Computed values

Crystal	Symmetry	Case	Theory	Remark	Result	expt.
cubic LuNi4Au	F-43m	-	PBEsol	-	calculated band gap 0.0 eV	-
In2AlN3	P3m1	-0.5% uniaxial strain along [0001]	PBEsol on HSE06 bands + SOC	-	electron mobility at 300 K (mean over directions) 1805 cm²/(V s); electron mobility at 300 K (along the stress) 1904 cm²/(V s); electron mobility at 300 K (across the stress, on average) 1755 cm²/(V s); hole mobility at 300 K (mean over directions) 59.51 cm²/(V s); hole mobility at 300 K (along the stress) 16.78 cm²/(V s); hole mobility at 300 K (across the stress, on average) 80.88 cm²/(V s)	-
Pt2Mo-type VNi2	Immm	-	r2SCAN	-	formation energy -0.2 eV/atom	-
Ba2Sr2Ti2Te7Se	P1	at 4 GPa	PBEsol	without LO-TO splitting	highest zone-center phonon 354 cm-1	-
KNbTe2	P63/mmc	-	TPSS	-	calculated band gap 0.7 eV	-
trigonal ordered Cd0.625Hg0.375S	P3m1	-3% biaxial strain in the (0001) plane	Stillinger-Weber (force field)	-	volume 24 Å³/atom	-
trigonal NaPtO6I	P312	-	MACE-MPA-0 (machine-learned potential)	-	bulk modulus 45 GPa	-
tetragonal BaSrCu2S2F2	P4mm	+2.4% shear strain between [110] and [001]	PBEsol	-	energy relative to the unstrained cell 1.264 meV/atom; shear stress 0.980 GPa	-
SrPdPt2O6	Cmmm	+4.5% biaxial strain in the (100) plane	r2SCAN	-	lowest optical phonon at the zone centre (negative if imaginary) 104.7 cm⁻¹	-
orthorhombic HfTi2SiO8	Cmm2	at 3 GPa	MACE-MPA-0 (machine-learned potential)	-	volume 10 Å³/atom	-
cubic CsVAs2	Fd-3m	-	LDA	-	formation energy -0.2 eV/atom	-
rhombohedral Mg2HgZnS4	R3m	-	PBEsol	-	hole mass (harmonic mean over directions) 0.424 m_e; shear modulus (Hill average) 19.02 GPa; Young's modulus (Hill average) 51.77 GPa; elastic constant C11 92.45 GPa; elastic constant C12 47.80 GPa	-
hexagonal MoPd3	P63/mmc	-	r2SCAN	-	volume 15 Å³/atom	-
NbRhSb	F-43m	-	PBEsol+SOC	-	magnetic moment 0.0 μB/atom	-
ZrCoNiSi2	I-4m2	+2% uniaxial strain along [001], other dimensions held	r2SCAN	-	mean distance to the nearest neighbour 2.391 Å; shortest distance from Ni to its first shell of neighbours 2.260 Å; longest distance from Ni to its first shell of neighbours 2.260 Å	-
scheelite-type zirconium germanate	-	+1.5% biaxial strain in the (001) plane, other dimensions held	HSE06	without LO-TO splitting	highest zone-center phonon 776 cm-1	unstrained ZrGeO4 (I41/a): highest zone-centre phonon = 802 cm⁻¹ (powder, Raman spectroscopy)
cubic HfFeIrAl	F-43m	-	PBEsol	-	longitudinal speed of sound in a polycrystal 5.323 km/s; transverse speed of sound in a polycrystal 2.979 km/s; elastic Debye temperature 406.5 K	-
tetragonal ScTiIrGa	P4mm	-	HSE06	without LO-TO splitting	highest zone-center phonon 306 cm-1	-
orthorhombic ordered Hf0.5Ti0.5W3	Cmmm	-	SOGGA	-	volume 16 Å³/atom	-
orthorhombic Ga3BP4	Pmm2	-	PET-MAD-S 1.6 (machine-learned potential)	-	volume 18 Å³/atom	-
Pt3S4Se2	C2/m	-	optB88-vdW	doubtful: it includes the strain energy of another functional's geometry	formation energy -0.4 eV/atom	-
monoclinic Ca2Ti2SnSiO10	C2	-	HSE06	-	formation energy -2.8 eV/atom	-
monoclinic LiScI4	P2/m	-	PBE0-1/3	-	calculated band gap 3.9 eV	-
rhombohedral AlB4N5	R3m	-	PET-MAD-S 1.6 (machine-learned potential)	-	shear modulus (Hill average) 243.3 GPa; Young's modulus (Hill average) 579.0 GPa; elastic constant C11 674.1 GPa; elastic constant C12 129.8 GPa; elastic constant C13 81.43 GPa; elastic constant C33 876.5 GPa	-